Ga2AlAs3 [I-4m2] | GFN1-xTB (tight binding) | volume 23.2 Å³/atom
wurtzite CdTe | PET-MAD-S 1.6 (machine-learned potential) | volume 35.2 Å³/atom; vs measured: CdTe (F-43m): volume = 34.01 Å³/atom (diffraction)
zinc-blende AlAs [F-43m], +1.6% uniaxial strain along [001] | DFT-PBEsol | energy relative to the unstrained cell 1.309 meV/atom | uniaxial stress, positive in tension 1.185 GPa
Ta3NbC2 [P3m1] | PET-MAD-S 1.6 (machine-learned potential) | volume 13.9 Å³/atom
3C-SiC | DFT (LDA) | computed band gap 1.31 eV; vs measured: band gap = 2.36 eV (3C, 300 K)
cubic BAs | GLLB-SC | hole mass (harmonic mean over directions) 0.231 m_e
BaSn2Sb2 [P-3m1] | DFT-PBEsol (remark: without LO-TO splitting) | highest zone-center phonon frequency 134 cm-1
L12 YIn3, under biaxial strain of -4.5% in the (001) plane | DFT-PBE | density of states within about 0.2 eV of the Fermi level 0.534 states/eV per atom | energy relative to the unstrained cell 44.60 meV/atom | mean in-plane stress, positive in tension -5.527 GPa